DFT results

When unstrained HfZrSi2O8 (alloy, I41/amd) is measured, the highest zone-centre phonon is 1014 cm⁻¹ (Raman spectroscopy).
Q: What does r2SCAN give for HfZrSi2O8 in #82 ((001) biaxial strain, ε = -1.2%) (remark: without LO-TO splitting)?
A: The highest Γ-point phonon frequency is 918 1/cm.

Task: estimate the PBEsol result for PtPd5As in #123 (remark: without LO-TO splitting).
Answer: highest Γ-point phonon frequency 252 1/cm